Calculated properties

[r2SCAN] TiP-type zirconium monoarsenide: volume = 20.5 Å³/atom; vs lab value: volume = 20.16 Å³/atom (diffraction)
[r2SCAN] Ca3Sn2O7 [Cmc21]: theoretical least direct gap = 3.52 eV
[r2SCAN+rVV10] rhombohedral Bi2Sn3Te6 [R-3m]: shear modulus = 23 GPa, Young's modulus = 58 GPa
[r2SCANh] tetragonal CuIn3P2Te2 [P-4m2]: formation energy = -0.40 eV/atom